PBE0 gives ordered K0.5Na0.25Li0.25AgI2 (P222) a median energy of the optical transitions of 8.126 eV.
r2SCAN gives a chlorine dopant on a selenium site in ordered ZnSe0.5Te0.5 (P-4m2) (1/8 substitution) a lattice constant a of 4.206 Å, a lattice constant c of 5.853 Å, a mean distance from the doped site to its 4 nearest neighbours of 2.663 Å and a change in volume per atom of 1.268 %.
r²SCAN+D3(BJ) gives ordered Hf0.6Zr0.4S0.8Se1.2 (Cm) a hole mass (harmonic mean over directions) of 0.680 m_e.
r2SCAN gives a copper dopant on a platinum site (site 3 of 3) in Pt4TaY2Ge3 (C222) (1/12 substitution) a density of states within about 0.4 eV of the Fermi level of 0.502 states/eV per atom.
SevenNet-0 (machine-learned potential) predicts that GaIn2Te2Se (I4mm) has a shear modulus (Hill average) of 10.75 GPa, a Young's modulus (Hill average) of 28.84 GPa, an elastic constant C11 of 60.37 GPa, an elastic constant C12 of 35.86 GPa, an elastic constant C13 of 23.12 GPa and an elastic constant C33 of 26.40 GPa.
HISS gives ordered Cd0.6Zn0.4Te (Cm) a theoretical band gap of 2.02 eV. Measurements on Cd0.6Zn0.4Te (alloy, F-43m) find a band gap of 1.84 eV (film, 4.5 K, exciton photoluminescence plus binding energy).
LDA gives SnScTe (P4/nmm) a density of states within about 0.4 eV of the Fermi level of 0.505 states/eV per atom.
r2SCAN predicts that a (110)-oriented surface of zircon-type CrLuO4 (film 4.9 angstroms in thickness) has an ionization energy of 5.64 eV.
SevenNet-l3i5 (machine-learned potential) gives neutral hydrogen at an interstitial site in AlAg7 (P-1) (supercell size: 24 atoms, chemical potential limit: Ag-rich) a formation energy of 0.53 eV.
r²SCAN+SOC gives a (110)-oriented surface of AuMoTi2 (Fm-3m) (film 6.7 angstroms in thickness) a theoretical band gap of 0.00 eV.
vdW-DF3-opt2 predicts that Al3Cu12Ge (Im-3m) has a density of states within about 0.4 eV of the Fermi level of 0.291 states/eV per atom.
r2SCAN gives a (001)-oriented surface of Al2MnGe (Cmcm) (film 7.9 angstroms in thickness) (remark: doubtful: it includes the strain energy of another functional's geometry) a surface energy of 1.61 J/m2.
PBEsol+D3(BJ) gives a beryllium dopant on an aluminum site (site 1 of 3) in ordered Ga0.625Al0.375As0.875Sb0.125 (Pm) (1/6 substitution) (remark: doubtful: it includes the strain energy of another functional's geometry) a substitution energy of 0.83 eV.
r²SCAN+rVV10 gives a tellurium dopant on a selenium site (site 3 of 5) in Sn4HfSe10 (P-3m1) (1/30 substitution) a theoretical widest gap near the Fermi level of 0.645 eV and a theoretical gap between filled and empty levels of 0.645 eV.
PBEsol+DMFT gives a (10-11)-oriented surface of Sn4Ti6Hf (R-3m) (film 4.8 angstroms in thickness) a largest lasting moment of a d shell in the paramagnet of 0.260 μB, a largest instantaneous moment of a d shell of 1.683 μB and a mass enhancement of the quasiparticles of 1.211.
LDA gives a (10-10)-oriented surface of Bi2Zr6Mg (P-62m) (film 20.2 angstroms in thickness) (remark: doubtful: it includes the strain energy of another functional's geometry) a surface energy of 1.58 J/m2.
r2SCAN gives the (110) surface of LiScAuAl (F-43m) (4.5 Å film) an ionization energy of 3.49 eV.
LDA predicts that Ni3TiSi4 (Pmc2_1) has a density of states within about 0.4 eV of the Fermi level of 0.451 states/eV per atom.
r2SCAN predicts that a (100)-oriented surface of GaPd8Te2 (P-1) (film 8.1 angstroms in thickness) has a mean distance to the nearest neighbour of 2.565 Å, a distance between the film's outermost nuclei of 7.050 Å and a shortest distance between two atoms of 2.452 Å.
LDA gives ordered YbNi2As1.5P0.5 (Amm2) (remark: doubtful: it includes the strain energy of another functional's geometry) an energy of mixing from YbNi2P2 and YbNi2As2 in the I4/mmm structure of 1.399 meV/atom.
HSE06 predicts that a (001)-oriented surface of ZnSnGe2O6 (C2/c) (film 10.6 angstroms in thickness) has an ionization energy of 6.50 eV.
HISS gives Sn5Se6 (C2/m) a density of states within about 0.4 eV of the Fermi level of 0.317 states/eV per atom.
AM05 gives neutral phosphorus on the indium site (site 3 of 4) in ordered In0.8Al0.2P0.4As0.6 (P1) (30-atom supercell) a theoretical gap between filled and empty levels of 0.147 eV.
LDA predicts that neutral palladium on the tellurium site (next to 1 Pd, 2 Pt and 1 Se) in PdPtTe2Se2 (Pc) (24-atom host supercell, chemical potentials taken from the elemental phases) (remark: doubtful: it includes the strain energy of another functional's geometry) has a formation energy of 1.51 eV.